{"compound": "monoclinic Au2Y2S3O", "space_group": "Pm", "method": "HSE06 hybrid DFT", "calculated energy band gap [eV]": 2.62}
{"compound": "cubic PbRhNb", "space_group": "F-43m", "method": "TASK", "electron effective mass [m_e]": 0.24}
{"compound": "rhombohedral tetraindium tritelluride", "space_group": "R-3m", "system": "keeping the Bi4Te3 lattice", "method": "HSEsol", "D(E) averaged from about 0.2 eV below to about 0.2 eV above EF [states/eV per atom]": 0.380}
{"compound": "monoclinic MgAsSe2Br", "space_group": "C2/m", "system": "keeping the MgSbSe2Br lattice", "method": "HSE06 hybrid DFT", "calculated energy band gap [eV]": 1.60}
{"compound": "orthorhombic Al2CuCo", "space_group": "Imm2", "method": "DFT-LDA", "D(E) averaged from about 0.2 eV below to about 0.2 eV above EF [states/eV per atom]": 0.341, "average Fermi velocity [10⁵ m/s]": 4.969}
{"compound": "monoclinic SnCdCu2SSe3", "space_group": "Cm", "system": "uniaxial strain ε = +2% along [010]", "method": "r2SCAN meta-GGA", "strain energy Es [meV atom⁻¹]": 2.020, "tension-positive uniaxial stress [GPa]": 1.361}
{"compound": "tetragonal GaCuNiPd", "space_group": "I-4m2", "method": "rMS-RPBEl", "calculated energy band gap [eV]": 0.00}
{"compound": "monoclinic ordered InTe0.5Se0.5", "space_group": "Cm", "system": "uniaxial strain ε = +2% along [010]", "method": "r²SCAN+D3(BJ)", "calculated energy band gap [eV]": 0.70}
{"compound": "hexagonal Co3LuB2", "space_group": "P6/mmm", "measured": "volume 10.77 Å³/atom (diffraction)", "method": "SevenNet-0 (machine-learned potential)", "V/N [Å³/atom]": 10.7}
{"compound": "orthorhombic Al3PtCu2", "space_group": "Cmmm", "method": "r2SCAN meta-GGA", "E_form [eV per atom]": -0.48}
{"compound": "Y2Ti3MnAl4C2", "space_group": "Fmmm", "method": "DFT (PBEsol)", "remark": "not the ground state", "V/N [Å³/atom]": 16.2}
{"compound": "cubic MnSrCs2I6", "space_group": "Fm-3m", "method": "r2SCAN meta-GGA", "E_form [eV per atom]": -1.69}